Task: estimate the PET-MAD-S 1.6+D3(BJ) (machine-learned potential) result for AlCl3 (C2/m) (-1.2% biaxial strain in the (001) plane).
Answer: strain energy 2.185 meV per atom and mean in-plane normal stress in the tension-positive convention -1.356 GPa

Q: What does PBE give for hexagonal TiBaO$_{3}$ (P6$_{3}$/mmc) (-2% uniaxial strain along [0001])?
A: The hole effective mass m$_{h}$* harmonically averaged over directions is 2.059 mₑ, the strain energy is 4.463 meV per atom and the uniaxial stress (+ tensile, − compressive) is -5.276 GPa.

Task: estimate the rev-vdW-DF2 result for cubic CsO$_{4}$Cl (F$\bar{4}$3m).
Answer: atomic volume 21 Å3/atom
In experiments on it, the volume is 21.01 Å³/atom (diffraction).

Task: estimate the HSE06 result for sillimanite (Al$_{2}$SiO$_{5}$) (Pnma).
Answer: theoretical E$_{g}$^dir 7.227 eV
Measurements on it find a band gap of 9.1 eV (single crystal, XPS valence edge plus core-level electron energy loss onset).

Task: estimate the PET-OMat-S (machine-learned potential) result for Pd$_{2}$Te$_{2}$SeS (P3m1) (P3m1 order with 38% unlike pairs) (remark: doubtful: it includes the strain energy of another functional's geometry).
Answer: enthalpy of formation -0.3 eV/atom

Task: estimate the PBE result for CoNiPI (P3m1) (remark: doubtful).
Answer: DOS within ~0.2 eV of E$_{F}$ 0.664 states/eV per atom

Task: estimate the GFN1-xTB (tight binding) result for Al4SbAs3 (P-43m).
Answer: atomic volume 23 Å3/atom

Task: estimate the r2SCAN result for Zn4SSe2Te (P3m1).
Answer: enthalpy of formation -0.8 eV/atom